Computed values

We ran GW (G0W0 from PBE) on Al₃P₂As (P3m1) and found that its theoretical Eg (direct) is 3.042 eV.
When InGaMgO₄ (R3m) (+1% axial strain in the [0001] direction) is calculated with PBE, the theoretical Eg (direct) is 2.298 eV.
We ran LDA on ScPb2TaO6 (Pmm2) (+1% uniaxial strain along [001]) and found that its theoretical Eg (direct) is 2.679 eV.
We ran optB88-vdW on ordered Ba₀.₅Sr₀.₅P₂O₆ (P2/m) and found that its theoretical Eg (direct) is 5.116 eV.
In the lab, BaTiO3 (P4mm) shows a smallest direct gap of 3.05 eV (298 K, optical absorption). We ran GW (G0W0 from PBE) on rhombohedral BaTiO3 (R3m) and found that its theoretical Eg (direct) is 4.059 eV.
We ran HSE06@PBE on ordered GeS₀.₁₂₅Se₀.₈₇₅ (Pm) ((001) in-plane biaxial strain of -3%) (remark: doubtful: the step to a band edge, which was taken from another method's bands, may not hold here) and found that its theoretical Eg (direct) is 0.451 eV.
We ran WC on InAlPAs (P3m1) (-0.8% biaxial strain in the (0001) plane) and found that its theoretical Eg (direct) is 0.531 eV.
We ran r2SCAN on MgTaNbO6 (P-421m) (-3.6% biaxial strain in the (001) plane) and found that its theoretical Eg (direct) is 3.192 eV.
In the lab, unstrained LaCl3 (P63/m) shows a band gap of 7.0 eV. We ran HSE06 on hexagonal LaCl₃ ((0001) in-plane biaxial strain of -2.4%) and found that its theoretical Eg (direct) is 5.872 eV.
When Ga2Al3P5 (I-4m2) (at 3 GPa) is calculated with PBE, the theoretical Eg (direct) is 1.567 eV.
We ran PW91 on SnSi4C5 (R3m) and found that its theoretical Eg (direct) is 2.586 eV.
We ran HSEsol on Cu₂H₂OS (Pm) ((001) in-plane biaxial strain of +1.6%) and found that its theoretical Eg (direct) is 1.303 eV.
When Y2Sc2GaN5 (Cm) (on the lattice of Y2Sc2InN5) is calculated with PBE, the theoretical Eg (direct) is 1.334 eV.
When InBN2 (P3m1) is calculated with LDA, the theoretical Eg (direct) is 0.851 eV.
We ran HSE06 on an atomically thin sheet of CdSe and found that its theoretical Eg (direct) is 2.358 eV.
When PbSn₃O₈ (Cmmm) is calculated with PBE+U, the theoretical Eg (direct) is 0.230 eV.